{"formula": "KAlMo2O8(10-10) surface", "sg": "P-3m1", "case": "slab thickness = 4.9 Å", "xc": "HSE06@PBE", "calculated direct gap Eg,dir [eV]": 2.147}
{"formula": "Ge4H", "case": "two-dimensional (2D) nanosheet", "xc": "optB88-vdW", "remark": "doubtful: the gap is so narrow that the bands may be crossed or inverted", "calculated direct gap Eg,dir [eV]": 0.073}
{"formula": "Ta2O5", "sg": "C2/m", "xc": "PBE", "calculated direct gap Eg,dir [eV]": 2.133, "observed": "Ta2O5 (Amm2): band gap 4.0 eV (powder, diffuse reflectance)"}
{"formula": "AlGaO3(11-20) surface", "sg": "R3c", "case": "slab thickness = 7.3 Å", "xc": "WC", "calculated direct gap Eg,dir [eV]": 2.274, "observed": "AlGaO3 (alloy, R-3c): band gap 6.45 eV (film, XPS energy-loss onset)"}
{"formula": "In3GaTe2Se2", "sg": "Cm", "case": "two-dimensional (2D) nanosheet, thickness of 2 layers", "xc": "GLLB-SC", "calculated direct gap Eg,dir [eV]": 1.526}
{"formula": "B3 BeS(110) surface", "case": "slab thickness = 10.3 Å", "xc": "HSE06@PBE", "calculated direct gap Eg,dir [eV]": 4.500}
{"formula": "In2GaAlN4(11-20) surface", "sg": "P3m1", "case": "slab thickness = 8.4 Å", "xc": "HSE06@PBE", "calculated direct gap Eg,dir [eV]": 1.771}
{"formula": "Sn2SSe", "sg": "Pmn21", "case": "(100) surface, 6.2 Å film", "xc": "PBE", "calculated direct gap Eg,dir [eV]": 0.954}